DFT results

- Cu$_{3}$Al$_{5}$As$_{2}$Se$_{6}$ in I-43m: r²SCAN+rVV10 volume 22 Å³/atom
- LaY$_{23}$UMo$_{3}$O$_{48}$ in P1: DFT-r2SCAN volume 14 Å³/atom
- CoCuIn$_{2}$Sn$_{4}$ in C2/m: DFT-r2SCAN volume 21 Å³/atom
- Mg$_{7}$Be$_{15}$In$_{2}$Te$_{24}$ in P1: HSEsol volume 26 Å³/atom
- SrCuN in P4/mmm: r²SCAN+rVV10 volume 17 Å³/atom [measured: SrCuN (Pnma): volume = 17.92 Å³/atom (diffraction)]
- Sc3SiB6 in Cmcm: DFT-r2SCAN volume 11 Å³/atom
- RbLiScHfO$_{3}$N in Pmma: r²SCAN+rVV10 volume 13 Å³/atom
- MnGa2O4 in R-3: r²SCAN+U volume 14 Å³/atom
- weberite-type La$_{3}$TaO$_{7}$: r²SCAN+rVV10 volume 15 Å³/atom
- K$_{4}$H(OH)$_{3}$ in R3m: DFT-r2SCAN volume 16 Å³/atom
- Mn$_{2}$FeN$_{3}$ in C2/c: DFT-r2SCAN volume 11 Å³/atom
- Tl$_{3}$BaSr$_{8}$Nb$_{12}$O$_{39}$N in Pm, spin-unpolarized: r²SCANh volume 14 Å³/atom
- CsCo43Ni2 in P-31m: DFT-r2SCAN volume 12 Å³/atom
- NiNb29N50 in Amm2: DFT-r2SCAN volume 13 Å³/atom
- Zr$_{6}$Pd$_{16}$Si$_{7}$ in Fm-3m: DFT-r2SCAN volume 16 Å³/atom
- La$_{2}$Tm$_{3}$Ru$_{2}$ in C2/c: DFT-r2SCAN volume 26 Å³/atom